Computed values

PBEsol predicts that BaTeO₃ (P2₁/m, monoclinic) has a V/N of 18.1 Å3/atom. In experiments on it, the volume is 18.76 Å³/atom (diffraction).